Crystal & Symmetry & Case & experiment & Theory & Remark & Result \\
\hline
cubic aluminum nitride & F$\bar{4}$3m & under an applied pressure of 3 GPa & AlN (P63mc) at ambient pressure: volume 10.43 Å³/atom (diffraction) & vdW-DF-C09 & - & volume per atom 10 Å^3/atom \\
hexagonal ordered Ta$_{0.5}$Nb$_{0.5}$N & P$\bar{6}$m2 & +2.4% biaxial strain parallel to (10$\bar{1}$0) & - & revTPSS & - & density of electronic states g(E) within roughly 0.2 eV on either side of the Fermi level 0.176 states/eV per atom; ⟨v$_F$⟩ 4.207 10⁵ m/s \\
monoclinic In$_5$N$_6$Y & P2/m & - & - & DFT-PBEsol & - & mass density 8.073 g/cm3; ⟨d$_{NN}$⟩ 2.307 Å; cell length a 5.714 Å; b-axis length 3.330 Å; c 8.075 Å; conventional unit cell angle β 90.05 ° \\
trigonal AlBN$_2$ & P$\bar{3}$m1 & under an applied pressure of 6 GPa & - & r²SCAN+D3(BJ) & - & calculated band gap 1.8 eV \\
wurtzite GaSb & P63mc & -1.5% uniaxial strain along [0001] & - & vdW-DF-cx & - & strain energy 2.080 meV atom⁻¹; tension-positive uniaxial stress -1.516 GPa \\
trigonal Ge$_2$Si & P3m1 & - & - & DFT-PBEsol & - & bulk modulus K 78 GPa \\
trigonal Ba$_3$N$_4$O$_9$Si$_6$ & P3 & +3% biaxial strain parallel to (0001) & - & SevenNet-l3i5 (machine-learned potential) & - & strain energy 15.96 meV atom⁻¹; average of the two in-plane principal stresses (tension taken as positive) 5.772 GPa \\
rhombohedral ordered In$_{0.5}$Ga$_{0.5}$Se & R3m & - & - & PBE+D3 & doubtful: the gap is so narrow that the bands may be inverted & harmonic average of the effective mass of holes over crystal directions 0.112 mₑ \\
vanadium ditelluride & - & atomically thin sheet, +1.5% in-plane uniaxial strain perpendicular to the shortest lattice vector & - & DFT-PBE & - & largest atomic spin magnetic moment 1.025 μ_B; strain energy 1.021 meV atom⁻¹; 2D uniaxial stress σ (positive in tension) 0.552 N/m \\
rhombohedral CuNi & R$\bar{3}$m & constrained to the PdNi lattice & - & DFT-PBEsol & - & ⟨v$_F$⟩ 2.912 10⁵ m/s; largest atomic spin magnetic moment 0.188 μ_B \\
trigonal Ga$_2$InN$_3$ & P3m1 & +2% biaxial strain parallel to (0001) & - & DFT-PBEsol & - & out-of-plane strain normal to (0001) -1.109 % \\
tetragonal ordered Pt$_3$Ga$_{0.5}$Al$_{0.5}$ & P4/mmm & under an applied pressure of 1.5 GPa & - & DFT-PBEsol & - & volume per atom 15 Å^3/atom \\
alpha-sodium disulfide & - & - & NaS (R-3m): volume 26.23 Å³/atom (diffraction) & PBE+D3 & - & volume per atom 22 Å^3/atom \\
Mg2Pb & Fm-3m & +1.5% biaxial strain in the (001) plane, other dimensions held & - & PET-OMat-S (machine-learned potential) & without LO-TO splitting & ω$_{max}$(Γ) 190 cm^-1 \\
niobium disulfide & - & atomically thin sheet & - & DFT-PBE & - & E$_f$ -1.1 eV atom⁻¹ \\
tetragonal BN$_3$ScY & I4mm & - & - & DFT (LDA) & - & volume per atom 11 Å^3/atom \\